Compound & Symmetry & Case & experiment & Functional & Remark & Result \\
\hline
ScPd2In2 & P-3m1 & neutral Sc vacancy & - & r²SCAN & - & net magnetic moment of the vacancy supercell relative to the pristine supercell 0.00 μB \\
Y-Cu compound YCu2 & No. 74 & (011) face & - & r²SCAN & - & vacuum work function 3.02 eV \\
orthorhombic SrSnO3 & Pnma & - & optical gap = 3.88 eV (298 K, direct allowed transition, undoped, UV-visible absorption) & HSE06 & - & calculated electronic band gap 3.53 eV \\
Y6In3O2 (yttrium indium oxide) & No. 139 & - & - & r²SCAN & - & crystal density 5.58 g cm⁻³; E_hull (compound itself excluded from the hull) 88 meV per atom; cohesive energy per atom 4.91 eV per atom; density of states at the Fermi level 0.41 per eV per atom \\
LiCu3Ru2O6 (lithium copper ruthenium oxide) & No. 12 & (100) face & - & r²SCAN & - & surface formation energy 1.07 J m⁻² \\
Bi7Ta3O18 & P1 & V on Bi's site & - & the study of a defect in HSE06 (with r2SCAN's lattice and size correction) & - & depth of the defect donor level from the conduction band edge (HSE06 hybrid functional) 1.68 eV; HSE06 defect acceptor level above the VBM 2.74 eV; deepest defect level from the nearest band edge (HSE06) 1.73 eV \\
CuSiPSe & R3m & - & - & r2SCAN+rVV10 & - & enthalpy of formation -0.27 eV per atom \\
Ta2Mo2C3 (tantalum molybdenum carbide) & No. 12 & - & - & r²SCAN & - & enthalpy of formation -0.41 eV per atom \\
monoclinic hafnium dioxide & - & substitutional bismuth on the hafnium site & - & the study of a defect (r2SCAN, along one configuration coordinate) & - & full width at half-maximum (FWHM) of the defect-related PL band at 300 K 0.67 eV; defect Huang-Rhys factor S 12.6 \\
Li-Y-Zn compound LiY3Zn2 & No. 164 & (01-12) face & - & r²SCAN & - & surface formation energy 1.15 J m⁻² \\
HfGe2O6 & C2/c & - & - & HSE06 & - & calculated minimum direct band gap 5.93 eV; calculated band-gap energy (incl. SOC) 5.90 eV \\
Ti-Pd compound Ti3Pd7 & No. 12 & (310) face & - & r²SCAN & - & vacuum work function 4.34 eV \\
Er3Si5 (erbium silicide) & No. 189 & - & - & r²SCAN & - & enthalpy of formation -0.70 eV per atom \\
Tb2TeSe2 & No. 71 & - & - & HSE06 & 4f levels left out & calculated minimum direct band gap 2.50 eV; calculated band-gap energy (incl. SOC) 1.88 eV \\
MnTaO4 (manganese tantalum oxide) & No. 2 & pH: 7 & - & a Pourbaix diagram (r2SCAN, with tabulated energies of ions and oxides) & - & ΔG_pbx (pH 7, 1.23 V) 0.03 eV per atom; atomic fraction lost to dissolution or gas evolution at pH 7 and 1.23 V (excluding O and H) 0.00 %; volume ratio of oxygen-containing solid products to the parent phase at pH 7 and 1.23 V 1.1 \\
Zn2Si2SbAs3 & C2 & (001) surface, another cut & - & r2SCAN+rVV10 & may be polar & surface formation energy 1.00 J m⁻² \\
V2InN & P63/mmc & (10-10) surface & - & r²SCAN & - & surface formation energy 1.50 J m⁻² \\
CaBiVO5 (calcium bismuth vanadium oxide) & No. 61 & - & volume = 14.78 Å³/atom (diffraction) & r2SCAN+U & - & average volume per atom 14.8 Å³/atom \\
ordered Cd0.5Zn0.5Te0.25Se0.75 & No. 5 & - & - & DD-r2SCANH with spin-orbit coupling & - & calculated electronic band gap 1.90 eV \\
LiGdO2 (lithium gadolinium oxide) & No. 62 & - & - & r2SCAN+U, at the ground state's structure & - & estimated energy separation from the Ce³⁺ 5d state to the conduction band minimum 0.50 eV \\
W2O5 (ditungsten pentoxide) & No. 65 & - & - & r²SCAN & - & incompressibility 250 GPa \\
NiAs-type PtSb & - & - & - & r²SCAN & - & magnetization M 0.00 μB per atom \\
Rb2MnH6 & Fm-3m & - & - & r2SCAN+rVV10 & - & shear modulus of elasticity 8 GPa; elastic modulus 20 GPa \\
Sc2RuZn3 & R-3m & - & - & r2SCAN+rVV10 & - & crystal density 6.69 g cm⁻³; E_hull (compound itself excluded from the hull) 4 meV per atom; cohesive energy per atom 3.81 eV per atom; density of states at the Fermi level 0.55 per eV per atom \\